{"formula": "Mg₂ZrPbO₆", "sg": "No. 146", "case": "using the Mg₂ZrSnO₆ cell parameters", "xc": "MACE-MPA-0 (machine-learned potential)", "Voigt–Reuss–Hill shear modulus [GPa]": 76.14, "E_Hill [GPa]": 197.9, "elastic tensor component C11 [GPa]": 277.9, "elastic tensor component C12 [GPa]": 127.8, "elastic tensor component C13 [GPa]": 108.7, "elastic tensor component C33 [GPa]": 240.6}
{"formula": "Y₅CuIn₄", "sg": "No. 123", "xc": "PET-OMat-S (machine-learned potential)", "average volume per atom [A^3/atom]": 25.5}
{"formula": "C₃H₅NTe₂", "sg": "No. 2", "xc": "GW (G0W0@HSE06)", "computed Eg^dir [eV]": 4.078}
{"formula": "BaCaSn₂O₆", "sg": "No. 123", "xc": "MACE-MPA-0 (machine-learned potential)", "Voigt–Reuss–Hill shear modulus [GPa]": 80.13, "E_Hill [GPa]": 202.3, "elastic tensor component C11 [GPa]": 262.8, "elastic tensor component C12 [GPa]": 87.46, "elastic tensor component C13 [GPa]": 77.54, "elastic tensor component C33 [GPa]": 266.6}
{"formula": "Al4GaN5", "sg": "I-4m2", "xc": "PBEsol", "remark": "doubtful", "hole effective mass (harmonic mean over directions) [m_0]": 0.689}
{"formula": "Fe₆GaCd", "sg": "No. 123", "xc": "r²SCAN", "ρ [g/cc]": 8.324, "avg. NN distance rNN [Å]": 2.582, "a [Å]": 3.755, "c-axis lattice parameter [Å]": 7.320, "average Cd-site bond length (12 nearest neighbors) [Å]": 2.676}
{"formula": "Sc₆Se₅", "sg": "No. 12", "xc": "r²SCAN", "elastic Debye temperature θD [K]": 341.5}
{"formula": "Bi2CN2O2", "sg": "P-3m1", "xc": "rSCAN", "computed electronic band gap [eV]": 2.33}
{"formula": "Pb₅S₂Se₂Te", "sg": "No. 160", "xc": "r²SCAN", "average volume per atom [A^3/atom]": 29.3}
{"formula": "Cr₂Se₂ClI", "sg": "No. 25", "xc": "rev-vdW-DF2", "remark": "without LO-TO splitting", "highest-frequency Γ mode without LO–TO splitting [cm^-1]": 301}
{"formula": "Pd₈SeS", "sg": "No. 81", "case": "+1.6% strain applied along the [100] axis", "xc": "r²SCAN", "average volume per atom [A^3/atom]": 15.5}
{"formula": "Pt₂FeNi₂Si₂", "sg": "No. 12", "case": "↑↑↓ spin order", "xc": "r²SCAN", "largest on-site spin moment [μ_B]": 2.756}
{"formula": "elemental phosphorus", "sg": "No. 71", "case": "pressurized to 4 GPa", "measured": "P (Cmce) at ambient pressure: volume 19.03 Å³/atom (293 K, diffraction)", "xc": "r2SCAN+D3(BJ)", "average volume per atom [A^3/atom]": 13.8}
{"formula": "Co₂MnPd", "sg": "No. 129", "xc": "PBEsol", "computed electronic band gap [eV]": 0.00}
{"formula": "Cu2C2N2SeS", "sg": "Pm", "xc": "PBEsol", "average volume per atom [A^3/atom]": 17.8}
{"formula": "Co₂IrNi₃Ga₂", "sg": "No. 115", "xc": "PBEsol", "bulk elastic modulus [GPa]": 220}
{"formula": "Hf₂SnS₄Se₂", "sg": "No. 156", "case": "(0001) biaxial strain, ε = +1.5%", "xc": "TASK", "median optical transition energy E_med [eV]": 6.122}
{"formula": "PdAg₃Au₃In₅", "sg": "No. 156", "xc": "PBEsol", "formation enthalpy [eV atom⁻¹]": -0.07}
{"formula": "C12H12N2Te2", "sg": "P-1", "case": "at 8 GPa", "xc": "rVV10", "hole effective mass (harmonic mean over directions) [m_0]": 0.683}
{"formula": "HfSi₃S₈", "sg": "No. 12", "xc": "HSE06@PBE", "computed Eg^dir [eV]": 1.235}
{"formula": "Ba₂RuCdO₆", "sg": "No. 225", "case": "using the Ba₂RuZnO₆ cell parameters", "xc": "BEEF-vdW", "electronic density of states near the Fermi level (within about 0.2 eV) [states/eV per atom]": 0.531, "spin polarisation of the electronic states near the Fermi level [%]": 99.61, "largest on-site spin moment [μ_B]": 1.280}
{"formula": "Sn9Si7", "sg": "P3m1", "case": "-1.5% biaxial strain in the (0001) plane", "xc": "PBEsol", "average volume per atom [A^3/atom]": 27.1}
{"formula": "chromium heminitride", "sg": "No. 136", "xc": "HSE06", "electronic density of states near the Fermi level (within about 0.2 eV) [states/eV per atom]": 0.662}
{"formula": "MgMn₆Se₅Te₂", "sg": "No. 160", "xc": "r²SCAN", "computed electronic band gap [eV]": 0.46}
{"formula": "PdPt₂BiTe", "sg": "No. 11", "xc": "rMS-RPBEl", "remark": "doubtful: the cells may differ in a second way, such as a distortion that only some of them made, so their differences needn't come from the stated change", "electronic density of states near the Fermi level (within about 0.2 eV) [states/eV per atom]": 0.522}
{"formula": "Ge₄Se₃Te", "sg": "No. 6", "case": "+0.8% strain applied along the [010] axis", "xc": "HSE06", "computed Eg^dir [eV]": 1.185}
{"formula": "In₃Al₂As₂Sb₃", "sg": "No. 8", "case": "(001) biaxial strain, ε = -1%", "xc": "PET-OMAD-S (machine-learned potential)", "strain energy [meV atom⁻¹]": 1.456, "direction-averaged in-plane stress σip (positive for tension) [GPa]": -0.785}
{"formula": "FeCo₃Pd₃", "sg": "No. 8", "xc": "PET-OMat-S (machine-learned potential)", "softest optical mode frequency at q = 0 (negative if unstable) [cm^-1]": 86.54}
{"formula": "iron monoaluminide", "sg": "No. 166", "measured": "FeAl (Pm-3m): formation enthalpy -50 kJ/mol (thermochemical measurement)", "xc": "r²SCAN", "remark": "not the ground state", "formation enthalpy [eV atom⁻¹]": -0.14}
{"formula": "Na3YCl6", "sg": "R-3", "xc": "PBEsol", "bulk elastic modulus [GPa]": 22}
{"formula": "CdAsP", "sg": "No. 5", "xc": "LDA", "CBM effective mass [m_0]": 0.26}
{"formula": "TiO₃", "sg": "No. 63", "xc": "B1WC", "computed electronic band gap [eV]": 3.80}